Calculated properties

According to PBEsol+D3(BJ), Ba₂CaWO₆ (#225) has a volume of 14.3 Å³/atom. In the lab, Ba2CaWO6 (I4/m) shows a volume of 14.81 Å³/atom (diffraction).
At the DFT-HSE06 level, ordered In₀.₂₅Ga₀.₅Al₀.₂₅As₀.₂₅Sb₀.₇₅ (#8) shows a hole mass (harmonic mean over directions) of 0.117 m_e and an energy of mixing from Ga3AlAsSb3 and In3AlAsSb3 in the Cm structure of -11.36 meV/atom.
At the DFT-HSE06 level, CdHgZnS3 (Cm) shows a calculated smallest direct gap of 1.730 eV.
According to mBEEF, ZnSiO₃ (#12) has a mean electron effective mass of 0.35 m_e.
According to DFT (LDA), Na₂CdF₆ (#225) has a lowest optical phonon at the zone centre (negative if imaginary) of -118.4 cm⁻¹.
At the mBEEF level, HfMnCuRh (F-43m) shows a density of states within about 0.2 eV of the Fermi level of 0.636 states/eV per atom, a mean Fermi velocity of 4.672 10⁵ m/s, a spin polarisation near the Fermi level of -3.35 % and a largest spin moment on one atom of 4.111 μB.
According to PET-OMat-S+D3(BJ) (machine-learned potential), RbHgScF₆ (#149) has a volume of 19.3 Å³/atom.
At the MS1 level, FrCsBaSrF₆ (#216) shows a mean electron effective mass of 0.46 m_e.
At the DFT-HSE06 level, Sr2MnSeO6 (I4/m) (remark: not the ground state) shows a density of states within about 0.2 eV of the Fermi level of 0.029 states/eV per atom, a spin polarisation near the Fermi level of 99.40 % and a largest spin moment on one atom of 2.962 μB.
According to DFT-HSE06, Ti₃NiPd₂Ge₃ (#38) has a volume of 14.8 Å³/atom.
At the DD-RSH-CAM level, B3 BeTe (under +2.25% shear between [110] and [001]) shows a calculated band gap of 2.84 eV. In experiments on unstrained BeTe (zinc blende, F-43m), the band gap is 2.8 eV (300 K, indirect, optical reflection).
According to r²SCAN+D3(BJ)+SOC, InGa₅As₆ (#156) has a hole mass (harmonic mean over directions) of 0.128 m_e.
According to DFT-PBEsol, Rb₂HfBr₄I₂ (#12) (under uniaxial strain of -1.2% in the [010] direction) has a lowest optical phonon at the zone centre (negative if imaginary) of 18.83 cm⁻¹, a mean electronic relative permittivity of 3.767 and a long-wavelength refractive index (mean over directions) of 1.941.
According to r²SCAN+SOC, ordered Ti₀.₅Zr₀.₅WSi (#107) has a calculated band gap of 0.00 eV.
At the optB88-vdW level, Sc₂CF₂ (#166) shows a calculated band gap of 1.04 eV.
According to WC, Sb4GaNAs4 (I-4) (on the lattice of In4GaNAs4) has a calculated band gap of 0.00 eV.
According to DFT (LDA), RbGaGeBr₆ (#149) has a formation energy of -1.18 eV/atom.
According to QSGW, double perovskite Sr₂AlTaO₆ (#225) has a calculated band gap of 6.60 eV.
At the DFT-r2SCAN level, cubic BaSi₂ shows a calculated band gap of 0.18 eV. As measured, BaSi2 (phase not stated) has a band gap of 1.3 eV (indirect, approximate).
According to DFT-r2SCAN, MoCo₃Al₂ (#123) has a density of states within about 0.4 eV of the Fermi level of 0.493 states/eV per atom and a highest zone-centre vibration of the computed cell of 431.8 cm⁻¹.
At the SevenNet-0+D3(BJ) (machine-learned potential) level, ordered SrTa₀.₅Nb₀.₅F₇ (#6) shows a shear modulus (Hill average) of 26.94 GPa, a Young's modulus (Hill average) of 69.19 GPa, a highest zone-centre vibration of the computed cell of 631.0 cm⁻¹, a Poisson's ratio (Hill average) of 0.284, a longitudinal speed of sound in a polycrystal of 4.271 km/s and a transverse speed of sound in a polycrystal of 2.345 km/s.
At the optB88-vdW level, Rh2Cu3 (I4/mmm) (at 8 GPa) (remark: doubtful) shows a net magnetic moment of 0.10 μB/atom.
At the vdW-DF-C09 level, SbGa₃Se₄TeS (#8) (remark: doubtful) shows a hole mass (harmonic mean over directions) of 1.165 m_e.
At the mBJ level, Na2AgPO4 (I-42m) shows a mean electron effective mass of 0.60 m_e.